Formula; Symmetry; Case; Theory; Remark; Highest Γ-point phonon frequency [cm-1]; experimental value
AgCuIn2; Pmm2; -; PBEsol; without LO-TO splitting; 175; -
tetragonal HfZrSiN3; I4mm; -; PET-OMAD-S (machine-learned potential); without LO-TO splitting; 665; -
cubic strontium fluoride; Fm-3m; -; PBEsol; without LO-TO splitting; 284; highest zone-centre phonon = 383 cm⁻¹ (fluorite, 300 K)
beta-lead(IV) oxide; -; -; PBEsol; without LO-TO splitting; 613; highest zone-centre phonon = 653 cm⁻¹ (Raman)
magnesite (MgCO3); R-3c; -; PBEsol; without LO-TO splitting; 1448; highest zone-centre phonon = 1446 cm⁻¹ (single crystal, Raman)
CsCl-type ScCd; -; -; PBEsol; without LO-TO splitting; 178; -
cubic CaPb3; Pm-3m; on the lattice of LaPb3; PBE; without LO-TO splitting; 141; -
hexagonal ordered Ta0.5Nb0.5P; P-6m2; -; PBEsol; without LO-TO splitting; 404; -
trigonal ScGaAlN3; P3m1; -; LDA; without LO-TO splitting; 729; -
tetragonal CaIrSi3; I4mm; -; PET-OMAD-S (machine-learned potential); without LO-TO splitting; 391; -
rock salt calcium telluride; -; -; PBEsol; without LO-TO splitting; 163; -
rhombohedral sodium azide; R-3m; started as R3m; PBEsol; without LO-TO splitting; 2214; -
tetragonal yttrium tantalate; I41/amd; -; PET-OMAD-S (machine-learned potential); without LO-TO splitting; 915; YTaO4 (M fergusonite (monoclinic)): highest zone-centre phonon = 825 cm⁻¹ (Raman-active modes only, Raman spectroscopy)
tetragonal LaVO4; I41/amd; -; PET-OMAD-S (machine-learned potential); without LO-TO splitting; 842; LaVO4 (P21/c): highest zone-centre phonon = 882 cm⁻¹ (single crystal, polarized Raman)
gamma-TiAl; P4/mmm; +3% biaxial strain in the (001) plane; PET-OMAD-S (machine-learned potential); without LO-TO splitting; 317; -
HgZn2S2Te; P3m1; -; PET-OMAD-S (machine-learned potential); without LO-TO splitting; 315; -